DFT results

[GGA-PBEsol] RuO2 [#136]: density of states within about 0.2 eV of the Fermi energy = 0.564 states/eV per atom, ħω_p (directional average) = 3.635 eV, basal-plane Drude plasma energy ħω_p = 3.607 eV, intraband plasma frequency ω_p (E ∥ c) = 3.689 eV, (ρλ)_avg over directions = 11.69 10⁻¹⁶ Ω m², ρ_0λ within the basal plane = 12.18 10⁻¹⁶ Ω m²; vs experiment: plasma energy = 5.22 eV (Drude term of Drude-Lorentz fit, bulk), plasma energy = 3.16 eV (in the basal plane, reflectivity)
[PET-OMAD-S (machine-learned potential)] elpasolite Cs2NaYBr6: volume = 35 Å^3/atom; vs experiment: volume = 36.12 Å³/atom (diffraction)